DFT results

Formula & Space group & Case & Functional & Result & expt. \\
\hline
tetragonal barium dioxide & - & (100)-plane biaxial strain: +1.6% & DFT-PBEsol & density 5.736 g/cm³; mean distance to the nearest neighbour 1.885 Å; shortest distance from O to its first shell of neighbours 1.482 Å; longest distance from O to its first shell of neighbours 1.482 Å; strain normal to the (100) plane -1.211 % & unstrained BaO2 (tetragonal, I4/mmm): density 5.43 g/cm³ \\
Sr2CoWO6 & I4/m & - & DFT (LDA) & density 7.274 g/cm³; mean distance to the nearest neighbour 2.055 Å; lattice constant a 5.466 Å; lattice constant c 7.855 Å; mean distance from the Co site to its 6 nearest neighbours 1.994 Å & a = 5.583, c = 7.977 Å (295 K, synchrotron X-ray and neutron powder diffraction) \\
Ba$_2$CCu$_2$S & P$\bar{6}$m2 & - & DFT-r2SCAN & density 5.947 g/cm³; mean distance to the nearest neighbour 2.525 Å; lattice constant a 3.974 Å; lattice constant c 9.103 Å; mean distance from the Cu site to its 3 nearest neighbours 2.294 Å & - \\
As$_5$Ga$_4$In$_3$Sb$_2$ & R3m & - & DFT-r2SCAN & density 5.448 g/cm³; mean distance to the nearest neighbour 2.555 Å; lattice constant a 4.236 Å; lattice constant c 73.06 Å; mean distance from the Sb site to its 4 nearest neighbours 2.671 Å & - \\
GeO$_4$Ti & F$\bar{4}$3m & - & DFT-PBE & density 2.207 g/cm³; mean distance to the nearest neighbour 1.761 Å; lattice constant a 8.220 Å; mean distance from the Ti site to its 4 nearest neighbours 1.808 Å & - \\
AuRbTe$_2$ & P6$_3$/mmc & - & DFT-PBEsol & density 6.916 g/cm³; mean distance to the nearest neighbour 3.043 Å; lattice constant a 4.189 Å; lattice constant c 16.99 Å; mean distance from the Au site to its 6 nearest neighbours 2.830 Å & - \\
strontium disilicide (SrSi$_2$) & Pnma & - & DFT-PBEsol & density 3.233 g/cm³; mean distance to the nearest neighbour 2.669 Å; lattice constant a 8.476 Å; lattice constant b 6.373 Å; lattice constant c 10.94 Å; mean distance from the Sr site to its first shell of neighbours 3.297 Å & SrSi2 (phase not stated): density 3.35 g/cm³ (cubic) \\
Cd$_2$Mg$_3$S$_3$Se$_2$ & R3m & - & DFT-PBEsol & density 3.686 g/cm³; mean distance to the nearest neighbour 2.500 Å; lattice constant a 4.132 Å; lattice constant c 50.44 Å; mean distance from the Mg site to its 4 nearest neighbours 2.519 Å & - \\
RhFe4 & R-3m & - & DFT-PBEsol & density 9.024 g/cm³; lattice constant a 2.625 Å; mean distance from the Fe site to its 12 nearest neighbours 2.563 Å & - \\
Al$_3$In$_3$N$_4$P$_2$ & Cm & - & DFT-PBEsol & density 4.862 g/cm³; mean distance to the nearest neighbour 2.058 Å; lattice constant a 13.05 Å; lattice constant b 3.439 Å; lattice constant c 8.584 Å; β of the conventional cell 105.5 ° & - \\
AlCoNi & F$\bar{4}$3m & (001)-plane biaxial strain: -0.75% & DFT-PBE & density 5.826 g/cm³; mean distance to the nearest neighbour 2.375 Å; shortest distance from Ni to its first shell of neighbours 2.375 Å; longest distance from Ni to its first shell of neighbours 2.375 Å; strain normal to the (001) plane 1.054 % & - \\
KLaO$_6$Ru$_2$ & P4/mmm & - & DFT-PBEsol & density 6.635 g/cm³; mean distance to the nearest neighbour 2.091 Å; lattice constant a 3.949 Å; lattice constant c 7.640 Å; mean distance from the K site to its 12 nearest neighbours 2.868 Å & - \\